Simulation summary

LDA gives sodium cerium selenide (NaCeSe₂) in R3̄m a volume of 25.4 Å³ per atom.
In the lab, AlN (P63mc) at ambient pressure shows a volume of 10.43 Å³/atom (diffraction). PET-MAD-S 1.6 (machine-learned potential) predicts that AlN in F-43m (at 6 GPa) has a volume of 10.1 Å³ per atom.
PET-MAD-S 1.6 (machine-learned potential) predicts that ScTaAl₄ intermetallic in F4̄3m has a volume of 16.4 Å³ per atom.
Experimentally, unstrained SnO2 (P42/mnm) has a volume of 11.92 Å³/atom (diffraction). SevenNet-l3i5 (machine-learned potential) gives cassiterite (SnO₂) (+1% biaxial strain parallel to (100)) a volume of 12.7 Å³ per atom.
HSE06 predicts that Sr2CaBN3 in P4/mmm has a volume of 16.6 Å³ per atom.
PET-OMat-S (machine-learned potential) predicts that Ag₉Li intermetallic in P4/mmm has a volume of 17.5 Å³ per atom.
HSE06 predicts that Pt₅Au intermetallic in P4/mmm (at 5 GPa) has a volume of 15.2 Å³ per atom.
LDA gives AlB3P2As2 in P3m1 a volume of 14.1 Å³ per atom.